First-principles data

Calculations on Na3CuO2 [Ibam] with HSE yield a calculated Eg^dir of 2.70 eV.
Calculations on BaTaNbO6 [Pmc2_1] with GGA-PBEsol yield a calculated Eg^dir of 3.27 eV.
Calculations on Rb2KTlF6 [Fm-3m] with HSE yield a calculated Eg^dir of 6.02 eV.
With HSE, we obtain for H2B2P2O7 [P2_12_12] a calculated Eg^dir of 8.42 eV.
With r²SCAN, we obtain for K3NbMoO7 [Cmc2_1] a calculated Eg^dir of 2.36 eV.
With HSE, we obtain for SrI2 [Fm-3m] a calculated Eg^dir of 4.01 eV.
With HSE, we obtain for ZrIrSb [F-43m] a calculated Eg^dir of 2.45 eV. When it is measured, the smallest direct gap is 1.9 eV (powder, diffuse reflectance).
With HSE, we obtain for pyrochlore Sc2Ge2O7 a calculated Eg^dir of 5.71 eV.
With r²SCAN, we obtain for RbLiCl2 [Cmcm] a calculated Eg^dir of 5.91 eV.
Calculations on K2Ti(BO3)2 [R-3m] with HSE yield a calculated Eg^dir of 3.61 eV.
With HSE, we obtain for Li2PdF6 [P-31m] a calculated Eg^dir of 4.07 eV.
Calculations on Cr4TaN5 [P-6m2] with HSE yield a calculated Eg^dir of 0.50 eV.